Calculations on LuCo in Pm-3m with r2SCAN meta-GGA yield a largest local moment of 1.30 Bohr magnetons, a μ_0M of 0.00 T, a magnitude of the spin polarisation of the Fermi-level density of states of 0.00 % and an energy gain of the FM state over the most stable alternative spin configuration of -48 meV per magnetic atom.

Calculations on Mn2AlN3 in P-3m1 with r²SCAN+rVV10 yield a largest local moment of 3.34 Bohr magnetons, a μ_0M of 0.00 T, a magnitude of the spin polarisation of the Fermi-level density of states of 0.00 % and an energy gain of the FM state over the most stable alternative spin configuration of -105 meV per magnetic atom.

With r²SCAN0, we obtain for BaPd7ClF15 in R3 a largest local moment of 1.55 Bohr magnetons, a μ_0M of 0.07 T and an energy gain of the FM state over the most stable alternative spin configuration of -37 meV per magnetic atom.

With r2SCAN meta-GGA, we obtain for NiTh2O4 in P-3m1 (remark: the magnetic order is undecided) a largest local moment of 0.88 Bohr magnetons, a μ_0M of 0.09 T, a magnitude of the spin polarisation of the Fermi-level density of states of 65 % and an energy gain of the FM state over the most stable alternative spin configuration of 0.0 meV per magnetic atom.

Experimentally, VMoO5 (P4/n) has an ordered moment of 0.41 μB (for V, 2 K, neutron powder diffraction). Calculations on VMoO5 in C2/m with r²SCAN+U (remark: the magnetic order is undecided) yield a largest local moment of 0.34 Bohr magnetons, a μ_0M of 0.13 T and an energy gain of the FM state over the most stable alternative spin configuration of 0.0 meV per magnetic atom.

Calculations on AlV2O4 in P2/m with r2SCAN meta-GGA (remark: the magnetic order is undecided) yield a largest local moment of 1.94 Bohr magnetons, a μ_0M of 0.00 T, a magnitude of the spin polarisation of the Fermi-level density of states of 0.00 % and an energy gain of the FM state over the most stable alternative spin configuration of -268 meV per magnetic atom.

Calculations on Rb3GdSc2O6 in P6_322 with r2SCAN meta-GGA (remark: the magnetic order is undecided) yield a largest local moment of 6.85 Bohr magnetons, a μ_0M of 0.44 T and an energy gain of the FM state over the most stable alternative spin configuration of 0.0 meV per magnetic atom.

Calculations on Sr4Ti4O11 in Amm2 with r2SCAN meta-GGA (remark: the magnetic order is undecided) yield a largest local moment of 0.24 Bohr magnetons, a μ_0M of 0.09 T, a magnitude of the spin polarisation of the Fermi-level density of states of 62 % and an energy gain of the FM state over the most stable alternative spin configuration of 0.0 meV per magnetic atom.

With r2SCAN meta-GGA, we obtain for Ba3InN in Pm-3m a largest local moment of 0.65 Bohr magnetons, a μ_0M of 0.00 T, a magnitude of the spin polarisation of the Fermi-level density of states of 0.00 % and an energy gain of the FM state over the most stable alternative spin configuration of -15 meV per magnetic atom.

With r²SCAN+U, we obtain for TiVO3 in R3c a largest local moment of 1.96 Bohr magnetons, a μ_0M of 0.00 T and an energy gain of the FM state over the most stable alternative spin configuration of -58 meV per magnetic atom.

Calculations on CoMn7O8 in F-43m with r2SCAN meta-GGA yield a largest local moment of 3.85 Bohr magnetons, a μ_0M of 0.00 T and an energy gain of the FM state over the most stable alternative spin configuration of -276 meV per magnetic atom.

Calculations on V2GeAs in P2_1/m with r2SCAN meta-GGA yield a largest local moment of 1.69 Bohr magnetons, a μ_0M of 0.00 T and a magnitude of the spin polarisation of the Fermi-level density of states of 0.00 %.